Crystal & Symmetry & System & Theory & Remark & Result & experiment \\
\hline
intermetallic CoNi & Pnma & (010) face, 7.9 Å film & hybrid DFT (HSE06) & - & density of states within about 0.2 eV of the Fermi energy 0.261 states/eV per atom; spin polarisation near the Fermi level -2.32 %; largest on-site spin moment 2.191 μ_B & - \\
intermetallic SrCaAuAg & F-43m & (110) face, 10.5 Å film & DFT-PBEsol & doubtful & density of states within about 0.2 eV of the Fermi energy 0.757 states/eV per atom & - \\
intermetallic Y3FeAg & - & (010)-cut slab, about 8 Å thick (on the ordered crystal's own axes), with Au for the outermost Ag & DFT (r2SCAN) & - & density of states within about 0.2 eV of the Fermi energy 0.883 states/eV per atom; spin polarisation near the Fermi level -10.12 %; largest on-site spin moment 2.457 μ_B & - \\
cerium scandium silicide CeScSi & I4/mmm & - & WC & - & density of states within about 0.2 eV of the Fermi energy 3.009 states/eV per atom; spin polarisation near the Fermi level 48.51 %; largest on-site spin moment 0.692 μ_B & CeScSi (P-1): ordered moment = 1.51 μB (for Ce, 1.5 K, neutron powder diffraction) \\
BaCuSn & P4/nmm & (100) surface, 4.7 Å film & DFT-PBEsol & doubtful & density of states within about 0.2 eV of the Fermi energy 0.655 states/eV per atom & - \\
YZr3C2S2 & P3m1 & (11-20) face, 3.4 Å film & hybrid DFT (HSE06) & - & density of states within about 0.2 eV of the Fermi energy 0.326 states/eV per atom & - \\
intermetallic Nb2Ru & P-3m1 & (10-10) face, 3.9 Å film & DFT-PBEsol & - & density of states within about 0.2 eV of the Fermi energy 1.321 states/eV per atom & - \\
intermetallic LaScNi2Sn2 & P-3m1 & (10-10) face, 3.8 Å film & hybrid DFT (HSE06) & - & density of states within about 0.2 eV of the Fermi energy 1.129 states/eV per atom & - \\
intermetallic Ni5In3Sn2 & Cmcm & (010) face, 12.7 Å film & HISS & doubtful & density of states within about 0.2 eV of the Fermi energy 0.345 states/eV per atom & - \\
calcium yttrium telluride CaY2Te3 & P-3m1 & (11-20) face, 10.9 Å film & DFT-PBEsol & - & density of states within about 0.2 eV of the Fermi energy 0.557 states/eV per atom & - \\
V4AuC2S & P-6m2 & - & HISS & - & density of states within about 0.2 eV of the Fermi energy 0.456 states/eV per atom & - \\
Ta2Mo3S5Se5 & Cm & two-dimensional (2D) nanosheet, 2 layers & rVV10 & - & density of states within about 0.2 eV of the Fermi energy 0.466 states/eV per atom & - \\
NbMo & Fd-3m & - & r2SCAN+rVV10 & - & density of states within about 0.2 eV of the Fermi energy 0.622 states/eV per atom; Fermi-surface average of v_F 7.882 10⁵ m/s & - \\
platinum nickel silicide Pt2NiSi4 & R-3m & - & HISS & - & density of states within about 0.2 eV of the Fermi energy 0.252 states/eV per atom & - \\
intermetallic Ca2PtAu & P2_1/m & (010) face, 8.8 Å film & MS0 & doubtful & density of states within about 0.2 eV of the Fermi energy 0.399 states/eV per atom & - \\
intermetallic Pd5Cu4 & I4/mmm & - & DFT-PBEsol & - & density of states within about 0.2 eV of the Fermi energy 0.794 states/eV per atom; isotropic shear modulus μ (Hill approximation) 55.78 GPa; VRH Young's modulus 152.2 GPa; single-crystal elastic constant C11 282.1 GPa; single-crystal elastic constant C12 113.2 GPa; single-crystal elastic constant C13 170.2 GPa & - \\
Ba2LaAu & P4mm & (110) surface, 11.1 Å film & WC & - & density of states within about 0.2 eV of the Fermi energy 1.254 states/eV per atom & - \\
SrCoSi & P4/nmm & (100) surface, 7.7 Å film & DFT (LDA) & - & density of states within about 0.2 eV of the Fermi energy 0.924 states/eV per atom & - \\
intermetallic CaLa2Zn & Immm & - & DFT (LDA) & - & density of states within about 0.2 eV of the Fermi energy 1.102 states/eV per atom; Fermi-surface average of v_F 2.931 10⁵ m/s & - \\
intermetallic ZrCuSn & P6_3mc & (11-20) face, 6.6 Å film & hybrid DFT (HSE06) & - & density of states within about 0.2 eV of the Fermi energy 0.620 states/eV per atom & - \\
IrCo2Al & P4/mmm & (110) surface, 5.5 Å film & DFT (r2SCAN) & doubtful & density of states within about 0.2 eV of the Fermi energy 0.573 states/eV per atom; spin polarisation near the Fermi level -23.84 % & - \\
barium manganese cobalt phosphide BaMnCoP2 & I-4m2 & - & r2SCAN+rVV10 & - & density of states within about 0.2 eV of the Fermi energy 0.539 states/eV per atom & - \\
zirconium nickel silicide Zr3Ni2Si4 & C2/m & (110) face, 10.8 Å film & hybrid DFT (HSE06) & - & density of states within about 0.2 eV of the Fermi energy 0.249 states/eV per atom & - \\
Mg2LaY2 & Cmcm & (001) surface, 11.0 Å film & vdW-DF-C09 & - & density of states within about 0.2 eV of the Fermi energy 1.300 states/eV per atom & - \\
intermetallic Ti3Pt5 & P4/mmm & (110) face, 7.0 Å film & DFT-PBEsol & doubtful & density of states within about 0.2 eV of the Fermi energy 0.491 states/eV per atom & - \\
hafnium vanadium telluride Hf2VTe6 & C2/m & - & r2SCAN+D3(BJ) & - & density of states within about 0.2 eV of the Fermi energy 0.353 states/eV per atom; spin polarisation near the Fermi level 46.44 %; largest on-site spin moment 1.927 μ_B & - \\
La2CuSi2 & C2/m & (010) surface, 6.3 Å film & DFT (r2SCAN) & - & density of states within about 0.2 eV of the Fermi energy 0.711 states/eV per atom & - \\
intermetallic MgLaCuGa2 & I-4m2 & (100) face, 4.3 Å film & hybrid DFT (HSE06) & - & density of states within about 0.2 eV of the Fermi energy 0.645 states/eV per atom & - \\
intermetallic Pt2Cu & - & (0001)-cut slab, about 13 Å thick, with Ni for the outermost Pt & DFT (r2SCAN) & - & density of states within about 0.2 eV of the Fermi energy 0.627 states/eV per atom; spin polarisation near the Fermi level -30.17 %; largest on-site spin moment 0.855 μ_B & - \\
palladium cobalt nickel germanide PdCo2NiGe2 & P3m1 & - & HISS & - & density of states within about 0.2 eV of the Fermi energy 0.221 states/eV per atom; spin polarisation near the Fermi level -11.42 %; largest on-site spin moment 1.835 μ_B & - \\
Ag2Cu3 & R-3m & (10-11) surface, 9.4 Å film & r2SCAN+SOC & - & density of states within about 0.2 eV of the Fermi energy 0.270 states/eV per atom & - \\
intermetallic MgSc3In2 & P4/mmm & (110) face, 7.5 Å film & DFT (LDA) & - & density of states within about 0.2 eV of the Fermi energy 1.410 states/eV per atom & - \\